DFT results

bcc Cr
functional: r²SCAN+rVV10
remark: in its own antiferromagnetic order
magnetic moment: 0.0 μ_B/atom

Cs2SnP2Se6 (P2_1/c, #14)
functional: PBE+D3
calculated E_gap: 1.7 eV
experimental value: band gap = 2.06 eV (monoclinic)

hexagonal YMnO3 (P6_3cm, #185), geometry: r2SCAN+U
functional: r²SCANh
calculated E_gap: 2.0 eV
experimental value: optical gap = 1.28 eV (hexagonal, single crystal, 298 K, absorption edge)

ZrPd (Cmcm, #63)
functional: LAK
ΔHf: -0.5 eV per atom
experimental value: ZrPd (Cm): formation enthalpy = -122.6 kJ/mol (high-temperature mixing calorimetry at 1400 K)

D019 Sc3In
functional: r²SCAN0
volume per atom: 23 Å³ per atom
experimental value: volume = 23.13 Å³/atom (diffraction)

Li2PbGeS4 (I-42m)
functional: vdW-DF2
volume per atom: 23 Å³ per atom

CaWO4 (I41/a)
functional: r²SCAN+D3
elastic stiffness c33: 140 GPa
elastic stiffness c44: 35.3 GPa
elastic stiffness c66: 43.1 GPa
experimental value: C33 = 130.18 GPa (single crystal), C44 = 33.5 GPa (tetragonal, single crystal, 298 K), C66 = 45.07 GPa (300 K, ultrasound velocities)

rock-salt RbI
functional: vdW-DF-cx
Γ-point TO mode frequency: 75.6 1/cm
experimental value: zone-centre TO phonon = 77 cm⁻¹